C2H4N4O (P21/c): theory against experiment

Volume: experiment: 10.02 Å³/atom (100 K, diffraction) | calculated: r2SCAN+rVV10 9.37 Å³/atom